Task: estimate the HSE result for orthorhombic cesium permanganate.
Answer: V/N 20.4 Å^3/atom
Experiment gives it a volume of 19.32 Å³/atom (diffraction).

Q: What does r²SCAN give for Al₂Se₄Te (space group I4/m)?
A: The hole eff. mass (directional harmonic avg.) is 0.951 mₑ.

Q: What does GGA-PBEsol give for neutral S on the Se site (S_Se) (site 2 of 2) in Cd₅S₂Se₃ (space group C2) (40 atoms per supercell, pure elements as reference)?
A: The formation energy is -0.13 eV.

Task: estimate the HSE result for CaLa2Pd2 (space group P4/mbm).
Answer: DOS near EF (about ±0.4 eV) 0.708 states/eV per atom

Q: What does r2SCAN+SOC give for a Sn atom occupying an As lattice site (Sn_As) in AsCa₂NZn (space group P4/mmm) (site fraction 1/6)?
A: The energy of substitution is 1.65 eV.

Q: What does r²SCAN give for a neutral O vacancy (next to 2 Ru and 1 W) in RuWO5 (space group Pmma) (28-atom cell)?
A: The DOS near EF (about ±0.4 eV) is 0.201 states/eV per atom.

Task: estimate the GGA-PBEsol result for the neutral C interstitial (Cᵢ) in Ge₂Ta₃ (space group P4/mbm) (Ge-rich case, periodic cell with 30 atoms).
Answer: formation energy 0.56 eV

Q: What does r²SCAN give for Ni₃Rh (space group Pmmn)?
A: The DOS near EF (about ±0.2 eV) is 1.207 states/eV per atom, the spin polarisation near the Fermi level is -73.86 % and the largest on-site spin moment is 0.980 Bohr magnetons.

Q: What does GGA-PBEsol give for a (11-20) film of AlSr (thickness of about 9 Å, with substitution of the outermost Al by Sn)?
A: The DOS near EF (about ±0.2 eV) is 0.573 states/eV per atom.

Q: What does r²SCAN give for YCoC (space group P42/mmc)?
A: The DOS near EF (about ±0.4 eV) is 0.462 states/eV per atom, the spin polarisation near the Fermi level is -20.40 % and the largest on-site spin moment is 1.239 Bohr magnetons.

Task: estimate the r2SCAN+SOC result for Cu₂MgS₂Se₂Si (space group Fmm2).
Answer: hole eff. mass (directional harmonic avg.) 0.607 mₑ

Q: What does HSE12 give for the (100) surface plane of Cd₃S₄Se₂Zn₃ (space group C2) (t_film = 12.1 Å) (remark: doubtful: it includes the strain energy of another functional's geometry)?
A: The surface formation energy is 0.36 J/m^2.

Q: What does GGA-PBEsol give for strontium thioaluminate (SrAl₂S₄) (space group I422)?
A: The Hill-averaged shear modulus GH is 25.00 GPa, the Young's modulus E in the Hill approximation is 62.04 GPa, the C11 is 61.59 GPa, the C12 is 22.21 GPa, the C13 is 20.07 GPa and the C33 is 126.6 GPa.

Task: estimate the GGA-PBEsol result for Nb₁₂Sb₃Ta (space group Pmmm).
Answer: K0 186 GPa

Q: What does HSE give for a Ga atom occupying an Al lattice site (Ga_Al) (next to 3 Al, 3 Co, 3 Cu and 2 Ir) in Al₅Co₂Cu₂Ir (space group C2/m) (site fraction 1/15)?
A: The DOS near EF (about ±0.4 eV) is 0.317 states/eV per atom.

Task: estimate the r²SCAN result for Ni substituting for Co in La6IrCo (space group R-3) (1 in 4).
Answer: DOS near EF (about ±0.4 eV) 1.115 states/eV per atom

Task: estimate the r²SCAN result for AuCo₂S₄ (space group I4₁/amd).
Answer: DOS near EF (about ±0.4 eV) 0.397 states/eV per atom

Q: What does GGA-PBEsol give for a neutral Hf vacancy defect (Vac_Hf) in Hf₂MoS₈Sn (space group C2/m) (24-site supercell)?
A: The DOS near EF (about ±0.4 eV) is 0.398 states/eV per atom.

Task: estimate the SOGGA result for an Au atom occupying a Pt lattice site (Au_Pt) in Al₂PtV (space group P4/mmm) (site fraction 1/8).
Answer: energy of substitution 1.05 eV

Q: What does BEEF-vdW give for a Bi atom occupying a Nb lattice site (Bi_Nb) in potassium niobium oxide (KNbO₃) (space group Amm2) (site fraction 1/6) (remark: doubtful: it includes the strain energy of another functional's geometry)?
A: The energy of substitution is 7.39 eV.

Q: What does EAM (force field) give for Cu₄Mg₃Zr (space group R3̄m)?
A: The K0 is 86 GPa.

Q: What does r²SCAN give for the (112̄0) surface plane of Cd₂STe (space group R3m) (t_film = 6.5 Å)?
A: The conduction band minimum below the vacuum level is 3.85 eV.

Task: estimate the HSEsol result for the (110) surface plane of HfLaRh₂ (space group P4/mmm) (t_film = 6.9 Å).
Answer: theoretical E_gap 0.00 eV

Task: estimate the mBEEF result for CsF₆MgMnRb (space group Pmmm) (remark: doubtful).
Answer: hole eff. mass (directional harmonic avg.) 2.068 mₑ

Q: What does r²SCAN give for AlFe₂Ti₃ (space group P4/mmm)?
A: The lattice parameter along the a axis is 2.936 Å, the unit-cell edge length c is 9.597 Å, the mass density is 5.664 g cm⁻³, the ⟨dNN⟩ is 2.584 Å and the Al–neighbour distance averaged over the 12 closest atoms is 2.837 Å.

Task: estimate the MACE-MPA-0 (machine-learned potential) result for CaGe₂Pt₄ (space group P4₂/mnm).
Answer: V/N 17.6 Å^3/atom

Q: What does DFT-LDA give for a Ge atom occupying a Cu lattice site (Ge_Cu) in copper zinc silicon selenide (Cu₂ZnSiSe₄) (space group Pmn2₁) (site fraction 1/8) (remark: doubtful)?
A: The total spin magnetic moment of the cell is 0.114 Bohr magnetons and the largest on-site spin moment is 0.044 Bohr magnetons.

Q: What does HSE12s give for a (001) film of CdF₆Hf (thickness of about 8 Å, with substitution of the outermost F by Br)?
A: The theoretical E_gap is 4.70 eV.

Task: estimate the PET-OMAD-S (machine-learned potential) result for As₈Hf₃TiW₄ (space group Cm).
Answer: K0 148 GPa

Task: estimate the PBEsol+SOC result for a Bi atom occupying a S lattice site (Bi_S) (site 1 of 6) in Cd₂MgS₃ (space group P3m1) (site fraction 1/18).
Answer: total spin magnetic moment of the cell 0.981 Bohr magnetons, largest on-site spin moment 0.278 Bohr magnetons and largest single-atom μ_orb (magnitude) 0.220 Bohr magnetons

Q: What does DFT-LDA give for neutral In on the Sr site (In_Sr) in AgIn₂Sr (space group Cmcm) (32 atoms per supercell, pure elements as reference) (remark: doubtful: it includes the strain energy of another functional's geometry)?
A: The formation energy is 1.92 eV.

Task: estimate the mBEEF result for a C atom occupying a N lattice site (C_N) (site 1 of 9) in BiN₉ (space group P1̄) (site fraction 1/36).
Answer: theoretical largest gap near EF 1.262 eV and theoretical occupied-unoccupied gap 0.999 eV